Simulation summary

GeAs2Te4 (R-3m), Mn on the Ge site, 1 of 4 replaced / HSE06 hybrid DFT / calculated largest gap near E_F: 0.655 eV / calculated energy separation between the highest filled and lowest empty states: 0.655 eV / net spin magnetic moment per cell: 5 μB / largest atomic spin magnetic moment: 4.553 μB
CdBi2PbO6 (R3), S substituting for O (site 1 of 2), 1 in 24 / optPBE-vdW / calculated largest gap near E_F: 1.599 eV / calculated energy separation between the highest filled and lowest empty states: 1.599 eV
Al5Ga2InN8 (P-4m2), neutral Ga vacancy, 32 atoms per supercell / DSH (remark: doubtful) / calculated largest gap near E_F: 1.906 eV
ordered Sb2Se0.5Te2.5 (Cm), neutral Se-on-Te antisite (site 3 of 5), 30 atoms per supercell / HSE06+D3 / calculated largest gap near E_F: 0.510 eV / calculated energy separation between the highest filled and lowest empty states: 0.510 eV
GeSSe, As substituting for Se in a sheet, 12.5% As / optB88-vdW / calculated largest gap near E_F: 0.270 eV / calculated energy separation between the highest filled and lowest empty states: 0.000 eV
PtPdS4 (C2/m), Cl substituting for S (next to 2 Pd and 1 Pt), 1 in 24 / HISS / calculated largest gap near E_F: 0.514 eV / calculated energy separation between the highest filled and lowest empty states: 0.324 eV / net spin magnetic moment per cell: 1 μB / largest atomic spin magnetic moment: 0.294 μB
Ru2NaKO6 (C2/c) / HSE06 hybrid DFT (remark: not the ground state) / calculated largest gap near E_F: 2.304 eV / calculated energy separation between the highest filled and lowest empty states: 2.304 eV / largest atomic spin magnetic moment: 0.487 μB
Ruddlesden-Popper TiSr2O4 (I4/mmm), Ba on the Sr site, 1 of 10 replaced / r²SCAN+D3(BJ)-ATM / calculated largest gap near E_F: 2.437 eV / calculated energy separation between the highest filled and lowest empty states: 2.437 eV; vs experiment: undoped TiSr2O4 (K2MgF4-type layered perovskite, I4/mmm): band gap = 3.46 eV (powder, diffuse reflectance spectroscopy)